DFT results

r2SCAN predicts that ordered Ga0.5Al1.5NP [P3m1, No. 156] (biaxial ε∥ = +3%, (0001) plane) has a lowest zone-center optical phonon frequency (negative if imaginary) of 89.13 cm-1.
r2SCAN predicts that Nb3KCs2O9 [P3m1, No. 156] has a conduction-band effective mass of 1.68 m0.
PBEsol predicts that BiSb7 [R3m, No. 160] has a cell volume per atom of 30.7 Å³/atom.
HISS gives Al3Ga5Si4O20 [P1] a calculated bandgap of 6.88 eV.
rVV10 gives BCl3 [P6_3/m, No. 176] (under 4 GPa pressure) a lowest zone-center optical phonon frequency (negative if imaginary) of 73.28 cm-1.
PBEsol gives SnS2 [Fd-3m, No. 227] (uniaxially strained by -1.2% along [001]) (remark: without LO-TO splitting) a top zone-centre optical mode of 316 cm-1. When unstrained SnS2 (P-3m1) is measured, the highest zone-centre phonon is 339 cm⁻¹ (single crystal, room-temperature far-infrared reflectivity).
PET-OMAD-S (machine-learned potential) gives VW3Hf2C6 [P3m1, No. 156] a cell volume per atom of 10.6 Å³/atom.
r2SCAN gives NbVN2 [P3m1] (on the lattice of NbAlN2) a density of electronic states g(E) within roughly 0.2 eV on either side of the Fermi level of 0.587 states/eV per atom, an average band velocity magnitude at EF of 2.821 10⁵ m/s, an unscreened plasma energy averaged over polarisation directions of 3.482 eV, a free-carrier plasma energy in the ab plane of 3.258 eV, a c-axis unscreened plasma energy of 3.891 eV and a mean ρ0 × λ over crystal directions of 14.57 10⁻¹⁶ Ω m².
r2SCAN gives ordered Al2S2Te0.5Se0.5 [Imm2, No. 44] a ΔEf of -1.12 eV atom⁻¹.
r2SCAN predicts that Ca5SeS3Te [Cm] has a mean distance between the calcium site and the 6 closest atoms of 2.949 Å.
HISS+SOC predicts that AlTaN [P4/nmm, No. 129] has a calculated bandgap of 0.00 eV.
r2SCAN predicts that MoNAs [Cmc2_1, No. 36] has a ΔEf of -0.09 eV atom⁻¹.
PBEsol gives Ba3In2O6 [I4/mmm] (-1% biaxial strain in the (110) plane) (remark: without LO-TO splitting) a top zone-centre optical mode of 575 cm-1.
PET-MAD-S 1.6 (machine-learned potential) gives In2Au2MgNa [P-3m1, No. 164] (remark: without LO-TO splitting) a top zone-centre optical mode of 227 cm-1.
LDA gives Ni2In-type CaH2 [P6_3/mmc, No. 194] (input structure: Cmcm, No. 63) a ΔEf of -0.71 eV atom⁻¹. As measured, CaH2 (orthorhombic, Pnma) has a formation enthalpy of -46.6 kcal/mol.
WC predicts that CaMgAgAuCd [C2221] has a cell volume per atom of 22.1 Å³/atom.